BaCaRu2O6 in I-42m
functional: DFT (r2SCAN)
net magnetic moment μ: 0.40 μB per atom

hexagonal MoReSe4 in P-6m2
functional: rev-vdW-DF2
net magnetic moment μ: 0.08 μB per atom

monoclinic Ni3Pd in C2/m
functional: DFT (PBE)
net magnetic moment μ: 0.60 μB per atom
expt.: Ni0.75Pd0.25 (alloy, Fm-3m): saturation moment per atom = 0.59 μB

rhombohedral Fe3InO6 in R3
functional: r2SCAN+rVV10
net magnetic moment μ: 0.50 μB per atom

CuNdO2 in I41/amd, on the lattice of NaNdO2
functional: DFT (PBE)
net magnetic moment μ: 0.73 μB per atom

tetragonal FePt2Ni in P4/mmm, strained +0.75% in shear between [100] and [001]
functional: DFT (PBE)
net magnetic moment μ: 1.19 μB per atom

hexagonal Co2RhNiP2 in P-62m, uniaxial strain ε = +2% along [0001]
functional: DFT (PBE)
net magnetic moment μ: 0.18 μB per atom

rhombohedral manganese metagermanate in R3c
functional: DFT (PBEsol)
remark: not the ground state
net magnetic moment μ: 1.00 μB per atom